At the r²SCAN level, Ba2HgO2Cl2 (space group C2/m, #12) shows a volume per atom of 24.9 Å³ per atom. According to GGA-PBEsol, MnPd2Pb (space group Fm-3m, #225) (ε_biax = +1.2% in the (001) plane) has a volume per atom of 16.7 Å³ per atom. At the r²SCAN level, KCaScF6 (space group P-6, #174) shows a volume per atom of 12.2 Å³ per atom. At the GGA-PBEsol level, FeIr4 (space group I4/m, #87) (remark: not the ground state) shows a volume per atom of 13.5 Å³ per atom. At the LDA level, Cd4SSe2Te (space group P-4m2, #115) shows a volume per atom of 28.1 Å³ per atom. At the OFR2 level, LaRh2PtB (space group P4/mmm, #123) shows a volume per atom of 15.6 Å³ per atom. According to r2SCAN+SOC, Sc3N2 (space group P-3m1) has a volume per atom of 14.1 Å³ per atom. According to PET-MAD-S 1.6 (machine-learned potential), VWN (space group Imma, #74) has a volume per atom of 11.2 Å³ per atom. According to WC, Ti6AgAu (space group Pm-3, #200) has a volume per atom of 16.2 Å³ per atom. At the HSE06 level, Bi2O2Se (space group I4/mmm) (+1% biaxial strain in the (100) plane) shows a volume per atom of 18.6 Å³ per atom. In experiments on unstrained Bi2O2Se (I4/mmm), the volume is 18.49 Å³/atom (diffraction). According to GGA-PBEsol, In6N2P2SbAs (space group P1, #1) has a volume per atom of 23.2 Å³ per atom. At the PET-MAD-S 1.6 (machine-learned potential) level, Hf5Au (space group Cmmm, #65) (remark: doubtful: it relaxed to a cell whose proportions differ from the given one's by over 8%) shows a volume per atom of 20.7 Å³ per atom. At the PET-MAD-S 1.6 (machine-learned potential) level, Ge3Si6C (space group Cm, #8) shows a volume per atom of 18.8 Å³ per atom. At the GGA-PBEsol level, Sc2S3 (space group Pnma) shows a volume per atom of 17.7 Å³ per atom. At the vdW-DF-cx level, TiAuAl2 (space group P4/mmm, #123) shows a volume per atom of 15.6 Å³ per atom. At the GFN1-xTB (tight binding) level, In2Al2As3Sb (space group R3m, #160) shows a volume per atom of 25.1 Å³ per atom. According to PET-OMAD-S (machine-learned potential), Pb5S2Se3 (space group I4/mmm, #139) (ε_biax = +3% in the (001) plane) has a volume per atom of 28.9 Å³ per atom. According to mBEEF, HfRu2In (space group P4/mmm, #123) has a volume per atom of 16.1 Å³ per atom. At the GGA-PBEsol level, HfTaInAl (space group P4mm, #99) shows a volume per atom of 18.5 Å³ per atom. At the GGA-PBEsol level, In4P3Sb (space group Amm2, #38) shows a volume per atom of 27.6 Å³ per atom. At the r²SCAN level, Ga4AlN5 (space group I-4m2, #119) shows a volume per atom of 11.2 Å³ per atom. At the r²SCAN level, GaAl3AsSb3 (space group R3m, #160) shows a volume per atom of 27.6 Å³ per atom. According to GGA-PBEsol, In2GaN3 (space group Imm2, #44) has a volume per atom of 14.0 Å³ per atom. At the PET-OMat-S (machine-learned potential) level, Rb2WOCl5 (space group I4mm, #107) (uniaxially strained by -0.75% along [001]) shows a volume per atom of 29.6 Å³ per atom.